Simulation summary

With r²SCAN+SOC, we obtain for SrCa2Cd (#99) a density of electronic states g(E) within roughly 0.2 eV on either side of the Fermi level of 0.944 states/eV per atom. Calculations on TiAg3 (P63/mmc) with EAM (force field) yield a volume of 17.4 Å³ per atom. Calculations on Sc2Zn3Ge (#166) with DFT (LDA) yield a density of electronic states g(E) within roughly 0.2 eV on either side of the Fermi level of 0.725 states/eV per atom. Calculations on Cs3KGaI5 (#1) with DFT-PBEsol yield a mass density of 3.866 g/cm^3, a ⟨d_NN⟩ of 3.404 Å, an a-axis length of 7.467 Å, a unit-cell parameter b of 8.821 Å, a c-axis lattice parameter of 8.911 Å and a mean bond length at the K site for 6-fold coordination of 3.601 Å. With DFT-PBEsol, we obtain for Sc2CrS4 (C2/m) a B_0 of 55 GPa. With PET-MAD-S 1.6 (machine-learned potential), we obtain for NaFeS3 (#148) (remark: doubtful: it relaxed to a cell whose proportions differ from the given one's by over 8%) a lowest zone-centre optic mode frequency (negative when imaginary) of 52.11 cm-1. With DFT-PBEsol, we obtain for Ba2NiSi3 (#25) a volume of 23.8 Å³ per atom. Calculations on Cs3LaSc2S6 (#8) with DFT-r2SCAN yield a formation energy of -2.03 eV atom⁻¹. Calculations on HfTi2InC (P4/mmm) with SOGGA yield a B_0 of 160 GPa. Calculations on ordered Sn0.5Ge0.5 (#51) with DFT-r2SCAN (remark: without LO-TO splitting) yield a top zone-centre optical mode of 240 cm-1. Calculations on hexagonal LiO with DD-PBE0 yield a calculated bandgap energy of 5.84 eV. When it is measured, the optical gap is 3.0 eV (powder, 295 K, UV/Vis diffuse reflectance). Calculations on NaLi2BiBr6 (R3) with DFT-HSE06 yield a calculated bandgap energy of 4.25 eV.